Calculations on AsC2Mn4Ni (P-6m2) with DFT-PBEsol yield a cell volume per atom of 10.4 Å^3/atom.
Calculations on Ge2HfNiPd2 (P-4m2) with DFT (LDA) yield a near-Fermi-level density of states (DOS, window half-width ≈ 0.2 eV) of 0.694 states/eV per atom.
Calculations on MgNi2O3 (C2/m) with DFT-PBEsol (remark: doubtful: two programs disagree under PBEsol) yield a theoretical energy gap of 0.80 eV.
With DFT (r2SCAN), we obtain for ordered Mg2Zn0.5Hg0.5As2 (P3m1) (-4.5% [0001] uniaxial strain, lateral dimensions fixed) a strong-absorption edge at α = 10 × 10⁴ cm⁻¹ of 1.769 eV, a reflectance (589 nm) of 40.70 %, a n(589 nm) of 4.251, an absorption index k at 589 nm of 1.050, a n(193 nm) of 1.199 and an absorption index k at 193 nm of 2.629.
With hybrid DFT (HSE06), we obtain for Cd4PbTe5 (I4/mmm) (remark: doubtful: it includes the strain energy of another functional's geometry) an enthalpy of formation of -0.38 eV atom⁻¹.
With hybrid DFT (HSE06), we obtain for BiS4Tl2Y (P2/m) (ordered, space group P2/m, 46% unlike pairs) a theoretical energy gap of 1.26 eV.
Calculations on ZnAl4As4Te (R3m) (on the lattice of ZnAl4As4Se) with hybrid DFT (HSE06) yield an average nearest-neighbor distance ⟨d_NN⟩ of 2.441 Å and a mean bond length between the Te site and its 4 nearest neighbours of 2.579 Å.
With SevenNet-l3i5 (machine-learned potential), we obtain for CdRb2Si (Cmcm) (remark: without LO-TO splitting) an ω_max(Γ) of 280 1/cm.
Calculations on Ag2SSnTe3Zn (Cm) with DFT-PBEsol yield a G_VRH of 15.25 GPa, a VRH-averaged elastic modulus E of 41.54 GPa, a Poisson's ratio (Hill) of 0.362, a longitudinal sound velocity v_l (polycrystalline) of 3.460 km/s, a polycrystalline transverse sound velocity of 1.608 km/s and a Θ_D (elastic) of 176.1 K.
With DFT-PBEsol, we obtain for CGa2Y4 (I4/mmm) (remark: without LO-TO splitting) an ω_max(Γ) of 457 1/cm.
Calculations on Bi2O5Pb (Cmc21) (lattice parameters set to Bi2GeO5 values) with DFT (r2SCAN) yield a theoretical direct gap E_g,dir of 1.177 eV.
With DFT-PBEsol, we obtain for Al4AsIn3P6 (R3m) a CBM effective mass of 0.37 mₑ.
Calculations on MoRh5RuTa (Pmm2) (lattice parameters set to TaMoRuCo5 values) with DFT (r2SCAN) yield a near-Fermi-level density of states (DOS, window half-width ≈ 0.2 eV) of 0.423 states/eV per atom.
Calculations on Al2Ti2W (C2/m) with HSEsol yield a cell volume per atom of 15.6 Å^3/atom.
Calculations on laitakarite (Bi4Se3) (under biaxial strain of -1% in the (10-10) plane) with GFN1-xTB (tight binding) yield a cell volume per atom of 27.3 Å^3/atom. Experimentally, unstrained Bi4Se3 (R-3m) has a volume of 30.08 Å³/atom (diffraction).
Calculations on Cl6CrNa3 (P-31c) with PET-OMat-S (machine-learned potential) (remark: without LO-TO splitting) yield an ω_max(Γ) of 332 1/cm.
Calculations on C2H7N3O2 (P-1) (under biaxial strain of +2.4% in the (010) plane) with HSE06+D3 yield a CBM effective mass of 3.20 mₑ.
With GAM, we obtain for Sr4Te3 (R-3m) (-0.8% [1-100] uniaxial strain) a strain energy of 0.400 meV per atom and a uniaxial normal stress (compression negative) of -0.272 GPa.
With DFT (r2SCAN), we obtain for Br6NaRh (R-3) a cell volume per atom of 27.5 Å^3/atom.
Calculations on Fe2Ga5Sr (Immm) with DFT-PBEsol (remark: without LO-TO splitting) yield an ω_max(Γ) of 324 1/cm.
With DFT (r2SCAN), we obtain for O4PV (Cmcm) a cell volume per atom of 10.1 Å^3/atom. Measurements on it find a volume of 10.65 Å³/atom (diffraction).
Calculations on AgRh5 (Cmmm) with AM05 yield a near-Fermi-level density of states (DOS, window half-width ≈ 0.2 eV) of 1.761 states/eV per atom.
With MGGAC, we obtain for Cs3SO4F (P-43m) a CBM effective mass of 0.52 mₑ.
With DFT (r2SCAN), we obtain for GeIn2O6Zn (P-6m2) an enthalpy of formation of -1.67 eV atom⁻¹.
Calculations on CoCrGe3Mn3 (P6322) with DFT-PBEsol yield a magnetic moment per atom of 1.35 μB per atom.
With DFT (r2SCAN), we obtain for Sr2Y2CuAgO8 (Amm2) an enthalpy of formation of -2.32 eV atom⁻¹.
With DFT-PBEsol, we obtain for La2Fe2CSi2 (C2/m) a theoretical energy gap of 0.00 eV.
Calculations on antiperovskite InNSc3 (Pm-3m) (under biaxial strain of +2.4% in the (111) plane) with DFT (r2SCAN) (remark: doubtful) yield a strain energy of 15.49 meV per atom.
Calculations on chalcopyrite AgInSe2 with DFT-PBEsol yield a single-crystal elastic constant C44 of 19.86 GPa, a Poisson's ratio (Hill) of 0.378, a longitudinal sound velocity v_l (polycrystalline) of 3.555 km/s, a polycrystalline transverse sound velocity of 1.572 km/s and a Θ_D (elastic) of 175.4 K. In experiments on AgInSe2 (I-42d), the longitudinal speed of sound is 3.3 km/s (by ultrasonic resonance interference, on a polycrystal), the transverse speed of sound is 1.51 km/s (by ultrasonic resonance interference, on a polycrystal) and the Debye temperature is 138 K (chalcopyrite, single crystal).
With HSE06+D3, we obtain for As2C2F12N2Te4 (P21/c) (under 1 GPa pressure) a theoretical direct gap E_g,dir of 2.161 eV.
With DFT (r2SCAN), we obtain for Al2C2TaTi3 (P3m1) a cell volume per atom of 13.9 Å^3/atom.
With DFT-PBEsol, we obtain for N3Zr4 (Cmmm) (under biaxial strain of +1.2% in the (001) plane) a theoretical energy gap of 0.00 eV.